Calculations on Pt<sub>3</sub>TeSe<sub>5</sub> (P3m1) (+2.4% biaxial strain in the (0001) plane) with r2SCAN+D3(BJ) yield a computed band gap E<sub>g</sub> of 0.00 eV.
Calculations on BaCaSn2O6 (P4/mmm) (-0.8% biaxial strain in the (001) plane) with LDA yield a computed band gap E<sub>g</sub> of 1.72 eV.
With PBEsol, we obtain for HfZr<sub>2</sub>N<sub>3</sub> (P-3m1) (-2.4% uniaxial strain along [11-20]) a computed band gap E<sub>g</sub> of 0.00 eV.
Calculations on ScAlBN<sub>3</sub> (P3m1) with HSEsol yield a computed band gap E<sub>g</sub> of 3.72 eV.
Calculations on a 2D form of WMoO<sub>6</sub> (+2.4% biaxial strain in its plane) with LDA yield a computed band gap E<sub>g</sub> of 1.67 eV.
With HSE06@PBE, we obtain for GeSiO<sub>4</sub> (C222<sub>1</sub>) (-1% uniaxial strain along [001]) a computed band gap E<sub>g</sub> of 6.31 eV.
Calculations on GdLaPd<sub>4</sub> (F-43m) with LDA yield a computed band gap E<sub>g</sub> of 0.00 eV.
Calculations on YIn<sub>2</sub>AlO<sub>6</sub> (R3) (+1.6% uniaxial strain along [0001]) with PBEsol yield a computed band gap E<sub>g</sub> of 2.34 eV.
With HSE06@PBE, we obtain for Sr<sub>2</sub>HfSnO<sub>6</sub> (C2/m) (at 1.5 GPa) a computed band gap E<sub>g</sub> of 5.69 eV.
Calculations on cubic SrTiO3 (Pm-3m) (+2.4% uniaxial strain along [111]) with PBEsol yield a computed band gap E<sub>g</sub> of 1.77 eV. In the lab, unstrained SrTiO3 (Pm-3m) shows a band gap of 3.2 eV (powder, photoelectrochemical photocurrent spectrum).
With BLYP, we obtain for InGaTe<sub>2</sub> (I222) (remark: doubtful: the gap is so narrow that the bands may be crossed or inverted) a computed band gap E<sub>g</sub> of 0.14 eV.
Calculations on Hf<sub>3</sub>NbN<sub>4</sub> (P4/mmm) with PBE yield a computed band gap E<sub>g</sub> of 0.00 eV.
Calculations on a 2D form of Bi<sub>2</sub>As<sub>2</sub>SeTe<sub>2</sub>S<sub>3</sub> with PBE+D4 yield a computed band gap E<sub>g</sub> of 0.46 eV.
With LAK, we obtain for K<sub>4</sub>ZnAs<sub>2</sub> (R-3m) a computed band gap E<sub>g</sub> of 1.24 eV.
With PBEsol, we obtain for ZrLiPb<sub>2</sub> (P4/nmm) (on the lattice of ZrCuPb2) a computed band gap E<sub>g</sub> of 0.00 eV.
With r2SCAN+D3(BJ), we obtain for RbTlBi2O4 (C2) (-1% uniaxial strain along [100]) a computed band gap E<sub>g</sub> of 2.44 eV.
With r2SCAN+rVV10, we obtain for TaCl<sub>2</sub>I<sub>2</sub> (Immm) a computed band gap E<sub>g</sub> of 1.35 eV.
Calculations on HfSi<sub>2</sub>N<sub>4</sub> (P2<sub>1</sub>/m) with HSE06@PBE yield a computed band gap E<sub>g</sub> of 3.58 eV.
Calculations on HfSiO<sub>4</sub> (Cmmm) with TPSS yield a computed band gap E<sub>g</sub> of 2.12 eV. In experiments on HfSiO4 (amorphous), the band gap is 6.0 eV.
Calculations on Li<sub>8</sub>SnO<sub>6</sub> (P6<sub>3</sub>cm) with PBEsol+U yield a computed band gap E<sub>g</sub> of 2.45 eV.
With HSE06, we obtain for Na<sub>2</sub>NiAlF<sub>7</sub> weberite (+1.2% shear strain between [100] and [001]) a computed band gap E<sub>g</sub> of 6.33 eV.
With PBEsol, we obtain for Ca<sub>3</sub>SeTe<sub>2</sub> (P-6m2) a computed band gap E<sub>g</sub> of 1.44 eV.
With HSE06, we obtain for a 2D form of TiSnS<sub>4</sub> (on the lattice of TiSnSe4) a computed band gap E<sub>g</sub> of 0.93 eV.
Calculations on TaVO5 (Cmcm) (on the lattice of TaNbO5) with HSE06 yield a computed band gap E<sub>g</sub> of 1.17 eV.
With PBE0@PBE, we obtain for CsHgSbSe<sub>3</sub> (Cmc2<sub>1</sub>) (-1% biaxial strain in the (100) plane) a computed band gap E<sub>g</sub> of 2.22 eV. Measurements on unstrained CsHgSbSe3 (Cmcm) find a band gap of 1.6 eV (powder, diffuse reflectance).
With LDA, we obtain for B2 LaIn a computed band gap E<sub>g</sub> of 0.00 eV.
With revPBE, we obtain for Sc<sub>6</sub>BSnSi (P-6) a computed band gap E<sub>g</sub> of 0.00 eV.
Calculations on Ti<sub>2</sub>CuAl (Cmmm) (at 4 GPa) with revTPSS yield a computed band gap E<sub>g</sub> of 0.00 eV.
Calculations on SrRuO<sub>3</sub> (P4/mbm) with LDA yield a computed band gap E<sub>g</sub> of 0.00 eV. In experiments on SrRuO3 (Pnma), the band gap is 0 eV (a metal, no gap).
Calculations on macedonite (PbTiO<sub>3</sub>) (-1.6% uniaxial strain along [110]) with PBEsol yield a computed band gap E<sub>g</sub> of 1.67 eV.
Calculations on W<sub>5</sub>Co<sub>3</sub>Pt<sub>2</sub> (P4/mmm) with r2SCAN yield a computed band gap E<sub>g</sub> of 0.00 eV.
Calculations on SbNbC2 (P63mc) (at 1 GPa) with HSE06@PBE yield a computed band gap E<sub>g</sub> of 0.71 eV.